Computed values

## Se1 Te1 Zn2 (No. 156)
PBE results
unit-cell parameter a: 4.212 angstrom
c-axis lattice parameter: 6.916 angstrom
density ρ: 5.273 g/cc
average nearest-neighbour interatomic distance: 2.536 angstrom
shortest interatomic distance: 2.486 angstrom

## WMo (Cmmm), (010) surface, 6.7 Å film
PBEsol results
DOS near EF (about ±0.2 eV): 0.835 states/eV per atom

## Mg1 O2 Zn1 (No. 141)
PBE0@PBE results
computed direct band gap: 5.454 eV
lab value: Mg1 O2 Zn1 (alloy, P63mc): band gap = 4.5 eV (film)

## (11-20)-oriented Hg1 N2 Sn1 surface (No. 156), 5.3 Å thick film
LDA results
remark: doubtful: it includes the strain energy of another functional's geometry
γ_surf: 1.09 J/m²

## Al1 In1 N2 (No. 8)
PBE results
maximum zone-centre vibrational frequency of the computational cell: 701.2 cm⁻¹

## Mo1 N2 Ru1 (No. 58)
PBE results
unit-cell parameter a: 4.925 angstrom
cell length b: 5.626 angstrom
c-axis lattice parameter: 2.865 angstrom
density ρ: 9.414 g/cc
average nearest-neighbour interatomic distance: 2.154 angstrom
shortest interatomic distance: 2.153 angstrom

## Mo1 Se4 Ta1 (No. 187), neutral Cu at an interstitial site (Cu_i), calculated in a cell of 24 atoms
PBE+D3(BJ) results
remark: doubtful
DOS near EF (about ±0.4 eV): 0.274 states/eV per atom

## (110)-oriented B4 Co1 Mn1 surface (No. 25), 7.1 Å thick film
PBEsol results
work function Φ: 5.25 eV

## W2Mo (I4/mmm), (001) surface, 4.7 Å film
optB88-vdW results
DOS near EF (about ±0.2 eV): 1.989 states/eV per atom

## PtCu2 (C2/m), (100) surface, 11.9 Å film
PBEsol results
work function Φ: 4.93 eV

## Hg2SSe (P3m1), (11-20) surface, 6.4 Å film
RPBE results
E_vac − E_VBM: 5.53 eV

## β-germanium(IV) nitride (No. 176), C incorporated on the N sublattice (C_N) (site 2 of 2), 1 out of 16
PBE results
unit-cell parameter a: 8.171 angstrom
c-axis lattice parameter: 3.139 angstrom
average bond length at the dopant site (3 nearest neighbors): 1.914 angstrom
relative change in volume per atom: 1.063 %

## (100)-oriented Fe3 Mn2 surface (No. 12), 3.5 Å thick film
LDA results
remark: doubtful
work function Φ: 4.97 eV

## Ge2 S1 Se1 (No. 11), 2D form, 1L
WC results
electron band mass: 0.27 mₑ

## (010)-oriented N2 O1 Ti2 surface (No. 9), 10.2 Å thick film
LDA results
E_vac − E_VBM: 6.66 eV

## As1 Ga2 In1 P2, slab model of the (100) surface, ≈8-Å-thick layer, indices in the ordered crystal's lattice basis
PBE+D3 results
E_vac − E_VBM: 5.15 eV

## Ti4CrMoN6 (C2/m)
LDA results
DOS near EF (about ±0.4 eV): 0.481 states/eV per atom
spin polarization near EF: 8.54 %
largest single-site spin moment (m_max): 1.857 μ_B

## Ga1 N3 Sc2 (No. 164)
PW91 results
computed band gap: 0.81 eV

## SiC3 (P-4m2)
PBEsol results
maximum zone-centre vibrational frequency of the computational cell: 1064 cm⁻¹

## Co (Fm-3m), (001) surface, 5.2 Å film
MEAM (force field) results
γ_surf: 2.34 J/m²
lab value: Co (Fm-3m): mean surface energy = 2.282 J/m² (high temperature, near melting point)

## B1 In1 P2 (No. 160), with -1% equibiaxial strain parallel to (0001) in the ordered crystal's frame
PBE+D3 results
DOS near EF (about ±0.4 eV): 0.102 states/eV per atom

## Mo1 Re1 S8 Sn2 (No. 25)
r2SCAN+rVV10 results
DOS near EF (about ±0.4 eV): 0.274 states/eV per atom

## SrCa2F6, (110) film, about 10 Å thick ({111} on the underlying cubic axes), with H for the outermost F
PBE0@PBE results
computed direct band gap: 6.286 eV

## (100)-oriented Al5 As6 Ga1 surface (No. 12), 20.0 Å thick film
r2SCAN results
work function Φ: 4.80 eV

## (001)-oriented Ge1 Si2 surface (No. 12), 11.5 Å film with H-terminated surfaces
HSE06@PBE results
computed band gap: 1.60 eV

## In4N3BrCl2 (Cm)
MACE-MPA-0 (machine-learned potential) results
remark: doubtful: it relaxed to a cell whose proportions differ from the given one's by over 8%
formation energy from the elements: -0.17 eV per atom

## Hg5STe4 (Imm2)
LDA results
average volume per atom: 31.9 Å³ per atom

## (10-10)-oriented hcp metallic lead surface (No. 194), 12.0 Å thick film
r2SCAN results
remark: doubtful
work function Φ: 3.78 eV
lab value: Pb (Fm-3m): work function = 4.05 eV (photoelectric)

## Ge1 Re1 Ti1 (No. 157), neutral vacant Ge site (Va_Ge) (6-fold site), calculated in a cell of 27 atoms
PBE results
DOS near EF (about ±0.4 eV): 0.599 states/eV per atom

## S8 Sn3 Zr1 (No. 12), 2D form, 2-layer slab
r2SCAN+D3(BJ) results
E_vac − E_VBM: 6.92 eV

## Co4 Nb4 Pb3 Sn1 (No. 215)
PBEsol results
isotropic aggregate VS: 2.588 km s⁻¹
elastic-constant Debye temperature TD: 331.3 K

## (010)-oriented Ge1 Pt2 Si1 surface (No. 26), 18.3 Å thick film
rev-vdW-DF2 results
computed band gap: 0.00 eV